Simulation summary

compound; space group; system; method; remark; result; expt.
Ag2AlBS4; #82; -; r2SCAN; -; mean atomic volume 19 Å3/atom; -
Y4CoAl12; Im-3m; no spin; r2SCAN; -; ΔHf -0.5 eV/atom; -
TlAuTe3; C2/c; -; HSE06 with spin-orbit coupling; -; "ΔEg (smallest vertical gap minus band gap, HSE06 with SOC) 0.32 eV; HSE06 band gap reduction due to spin-orbit coupling 0.14 eV"; -
LaZn3In; #67; -; r2SCAN+rVV10; -; "elongation of the equilibrium crystal habit 1.12; flatness of the minimum-surface-energy crystal shape 1.02; relative area of the most exposed facet family in the Wulff construction 28 %; weighted surface energy of the Wulff shape 1.231 J m⁻²; 5 nm particle formation energy -0.241 eV/atom; Wulff crystal sphericity 0.94"; -
VCrAlC; #164; neutral vacancy on the carbon sublattice; r2SCAN; -; vacancy-induced change in total magnetic moment 4.34 Bohr magnetons; -
TbAg8Al4; I4/mmm; -; r2SCAN; -; mean atomic volume 18 Å3/atom; -
ordered Sr0.75Ca0.25O; #221; interstitial nitrogen; r2SCAN, against HSE06's band edges; -; "position of the defect's donor level below E_CBM 3.07 eV; acceptor ionization energy ΔEA from the valence band edge 2.31 eV; depth ΔE of the deepest defect level from the closer of Ec and Ev 2.31 eV"; -
Pb3Bi2Se6; #166; -; HSE06+D3; -; mean atomic volume 28 Å3/atom; -
ordered In0.5Ga0.5O (0001); #166; -; r2SCAN; -; E_surf 0.5 J m⁻²; -
Gd3AlO (110); #221; -; r2SCAN+rVV10; -; E_surf 1.4 J m⁻²; -
Li2HgSBr2; #36; -; HSE06+D3; -; net magnetic moment μ 0.0 μB per atom; -
Zn3(BO3)(PO4); #33; -; r2SCAN; -; calculated minimum direct band gap 4.06 eV; -
half-Heusler ZrIrAs; #216; -; r2SCAN, harmonic; -; "lowest zone-centre optical mode frequency calculated with r2SCAN (negative if imaginary) 169 cm⁻¹; highest optical phonon frequency at the Gamma point calculated with r2SCAN without LO/TO splitting 220 cm⁻¹; lowest wavenumber of the cell-doubling phonons calculated with r2SCAN (negative if imaginary) 87 cm⁻¹; softest unstable phonon frequency calculated with the r2SCAN functional (negative, or 0 if there is none) 0 cm⁻¹; r²SCAN maximum phonon frequency ω_max 258 cm⁻¹; average phonon frequency (r2SCAN) 168 cm⁻¹"; -
FeCoGe4; #129; -; r2SCAN; -; mean atomic volume 16 Å3/atom; -
Ag11ZnV12F72; C2/m; -; HSE06; -; calculated bandgap energy 0.0 eV; -
CdGaSbS; #31; -; r2SCAN+rVV10; -; "hydrogenic acceptor level depth EA − EV 45.7 meV; orbit radius of an acceptor-bound hole in the hydrogenic model 11.4 Å; shallow-donor binding energy in the hydrogenic effective-mass approximation 7.6 meV; hydrogenic donor radius 76.4 Å; effective static dielectric constant seen by a point charge 12.4"; -
Ag2SnTe2Se; #36; -; r2SCAN+rVV10; -; ΔHf -0.2 eV/atom; -
Ag7Cd4ZnSi4S16; P1; -; r2SCANh; -; "ρ 4.42 g cm⁻³; decomposition energy ΔEd (compound minus competing phases) 64 meV/atom"; -
Sr2SeBr2; #164; -; r2SCAN+rVV10; -; "ρ 4.08 g cm⁻³; decomposition energy ΔEd (compound minus competing phases) 38 meV/atom; E_coh 4.28 eV/atom"; -
Cu4CdZnSn2S8; #111; -; the study of doping limits (r2SCAN, against HSE06's band edges); -; "upper limit of the Fermi level under n-type doping, measured down from the CBM 0.39 eV; p-type Fermi level limit above Ev 0.24 eV"; -
Cu2MgIn2S5; I-42d; -; HSE06; -; calculated bandgap energy 1.6 eV; -
CuFe8Ga7Te8O48; #149; -; HSE06; the magnetic order is undecided; "maximum local moment m_max 4.14 Bohr magnetons; volume magnetization μ0M 0.28 T; FM stabilisation energy against the most favourable competing order -28 meV per magnetic atom"; -
Na2LaGe4 (001); #71; -; r2SCAN; -; E_surf 0.2 J m⁻²; -
tellurantimony (Sb2Te3); -; -; optB86b-vdW; -; mean atomic volume 33 Å3/atom; volume 31.97 Å³/atom (302 K, diffraction)